DFT results

r2SCAN gives SrGeN2 (space group I-42d) a calculated band gap of 3.23 eV.
When Co3O4 (Fd-3m) is measured, the volume is 9.43 Å³/atom (301 K, diffraction). When Co3O4 (cubic, Fd-3m) is measured, the formation enthalpy is -892 kJ/mol. LDA predicts that Co3O4 (space group Cmmm) (compare: structure) has a V0 (LDA) of 8.74 Å³/atom, a LDA formation energy of -1.256 eV atom⁻¹ and a maximum local magnetic moment (LDA) of 1.83 μB.
PBE gives GdAu4In3 (space group Im-3m) a volumetric mass density of 12.15 g/cm3, an energy relative to competing phases of 117 meV per atom, a crystal binding energy relative to isolated atoms of 3.21 eV atom⁻¹ and a density of states at the Fermi level of 0.48 per eV per atom.
r2SCAN gives AlCo4P3 (space group Pc) an atomic volume of 11.5 Å³/atom.
r²SCAN+rVV10 predicts that Cu2Cr4Te3Se3 (space group P31m) has a magnetization M of 1.17 μB/atom.
Measurements on CoLaO3 (perovskite, R-3c) find a density of 7.3 g/cm³ (from unit-cell volume). r²SCAN+U gives CoLaO3 (space group C2/c) a volumetric mass density of 6.88 g/cm3 and an energy relative to competing phases of 7 meV per atom.
r²SCAN fit to orders predicts that VSrHO2 (space group P4/mmm) (transition: Néel) has a Curie-Weiss temperature from energy mapping of -551 K, a spin-wave bandwidth (total-energy mapping method) of 179 meV and a spin-wave velocity (total-energy mapping) of 67.5 km s⁻¹.
r²SCAN+rVV10 gives EuHPO4 (space group P21/m) an atomic volume of 11.8 Å³/atom.